Calculated properties

MACE-MPA-0 (a learned potential that was trained on PBE), at its own relaxed structure and not DFT's run on α-BeH2 finished: average volume per atom = 7.8 Å3/atom [measured: volume = 8.09 Å³/atom (diffraction)]
DFT-HSE06 run on potassium gadolinium fluoride (K3GdF6) (space group P2_1/c) finished: local spin moment on Gd = 6.84 μ_B
HSE06+D3 run on marcasite-type RuSb2 (space group Pnnm) finished: average volume per atom = 20.1 Å3/atom [measured: volume = 21.05 Å³/atom (diffraction)]
rev-vdW-DF2 run on cobalt iron oxide (CoFe2O4) (space group Imma) finished: average volume per atom = 10.2 Å3/atom
r2SCAN+D3 run on spinel Co3O4 (remark: D3 may have made this false) finished: average volume per atom = 9.2 Å3/atom [measured: volume = 9.43 Å³/atom (301 K, diffraction)]
PET-OMATPES (a learned potential that was trained on r2SCAN), at its own relaxed structure and not DFT's run on CsOH (space group Cmc2_1) finished: ΔHf = -1.40 eV/atom [measured: CsOH (Cmcm): formation enthalpy = -1.438 eV/atom (298.15 K)]
DFT-PBE run on lanthanum boride (LaB4) (space group P4/mbm) finished: unit-cell parameter a = 7.310 Å, c lattice constant = 4.182 Å [measured: a = 7.3, c = 4.17 Å (ThB4 type)]
PBEsol, Reuss's bound at 300 K, on the crystal relaxed again in that run on infinite-layer NiLaO2 finished: bulk modulus K = 154 GPa
r2SCANh run on potassium palladium selenide (K2PdSe10) (space group Pbam) finished: ΔHf = -0.48 eV/atom
HSE06+D3 run on zinc-blende InSb (space group F-43m) (remark: without LO-TO splitting) finished: ω_max(Γ) = 188 cm⁻¹ [measured: highest zone-centre phonon = 184.8 cm⁻¹]
optB86b-vdW run on beta-Ge3N4 (space group P63/m) finished: unit-cell parameter a = 8.088 Å, c lattice constant = 3.098 Å [measured: a = 8.028, c = 3.077 Å (β)]
AM05 run on osmium oxide (OsO2) (space group P4_2/mnm) finished: total magnetic moment per atom = 0.00 Bohr magnetons per atom
r2SCAN0 run on Rb2ZrF6 (space group P-3m1) finished: ω_max(Γ) with LO-TO splitting = 597 cm⁻¹
optB88-vdW run on chalcopyrite CuAlS2 (space group I-42d) finished: bulk modulus K = 82 GPa [measured: bulk modulus = 99 GPa (chalcopyrite)]
DFT-HSE06 run on cubic spinel In2CdO4 finished: average volume per atom = 13.9 Å3/atom [measured: volume = 13.75 Å³/atom (diffraction)]
PBE0 run on BiAgP2S6 (space group P-1) (remark: it relaxed far from the starting structure) finished: ΔHf = -0.32 eV/atom
DFT-r2SCAN run on chromium chloride (CrCl2) (space group Pnnm) finished: unit-cell parameter a = 6.031 Å, unit-cell edge length b = 6.687 Å [measured: a = 6.621, b = 5.957, c = 3.48 Å (diffraction, on the paper's own axes)]
SCAN run on Ag7AsS6 (space group P2_13) finished: ΔHf = -0.13 eV/atom [measured: formation enthalpy = -201.9 kJ/mol, or -0.1495 eV/atom (powder, 298 K, EMF with solid electrolyte)]
AM05 run on mercury indium telluride (HgIn2Te4) (space group I-42m) finished: C33 = 32.5 GPa, C44 = 16.3 GPa, C66 = 23.2 GPa [measured: C33 = 44.7 GPa (defect stannite, single crystal, 77 K, ultrasonic), C44 = 21.4 GPa (defect stannite, single crystal, 77 K, ultrasonic), C66 = 24.1 GPa (defect stannite, single crystal, ultrasonic pulse superposition)]
PBE+D3 run on B20 CoSi (space group P213) finished: C33 = 412 GPa, C44 = 132 GPa, C66 = 132 GPa [measured: C44 = 118.5 GPa (single crystal, 6.5 K, sound velocities)]
PBE0 run on zinc-blende InAs (space group F-43m) finished: G (polycrystalline average) = 30.7 GPa, aggregate Young's modulus = 78.6 GPa, Poisson's ratio of a randomly oriented polycrystal = 0.280, C11 = 87.1 GPa, C12 = 45.9 GPa, C13 = 45.9 GPa [measured: shear modulus = 28 GPa, Young's modulus = 74 GPa, Poisson's ratio = 0.282 (isotropic average of measured elastic constants), C11 = 83.29 GPa (zincblende, 298 K, n-type, ultrasound), C12 = 45.26 GPa]
r2SCAN+rVV10 run on Cs2Ba3P4O14 (space group P2_12_12_1) finished: theoretical electronic band gap = 5.53 eV
r2SCAN0 run on potassium vanadium oxide (KV4O10) (space group Cmcm) finished: local spin moment on V = 0.35 μ_B
DFT-HSE06 run on 1T-PtS2 (space group P-3m1) (remark: it relaxed far from the starting structure) finished: unit-cell parameter a = 3.528 Å, c lattice constant = 6.370 Å [measured: a = 3.544, c = 5.029 Å (CdI2 type)]
DFT-PBE run on CrF2 (space group P21/c) finished: unit-cell parameter a = 3.735 Å, unit-cell edge length b = 4.700 Å, β angle = 120.21 ° [measured: a = 3.505 Å (diffraction cell quoted from ICSD 31827, on the paper's own axes)]
r2SCANh run on Be2BO4H (space group Pbca) finished: ΔHf = -2.56 eV/atom
DFT-PBE run on B19 PdTi (space group Pmma) finished: local spin moment on Ti = 0.00 μ_B
BEEF-vdW run on scandium chromium oxide (Sc3CrO6) (space group R-3) finished: average volume per atom = 11.7 Å3/atom
PBE0 run on lacunar spinel Nb4GaS8 finished: theoretical electronic band gap = 0.00 eV [measured: band gap = 0.13 eV (cubic lacunar spinel, single crystal, 300 K, infrared reflectivity)]
BEEF-vdW run on KDP-type NH6AsO4 finished: unit-cell parameter a = 7.666 Å, c lattice constant = 8.135 Å [measured: a = 7.679, c = 7.715 Å (tetragonal, paraelectric, 216 K)]
optB88-vdW run on L12 Rh3Ti finished: longitudinal acoustic velocity (vL) = 6.24 km s⁻¹, transverse elastic wave velocity = 3.51 km s⁻¹, θD = 476 K [measured: Debye temperature = 526 K (calorimetric)]
OFR2 run on ThMn12-type Be12Ti finished: total magnetic moment per atom = 0.00 Bohr magnetons per atom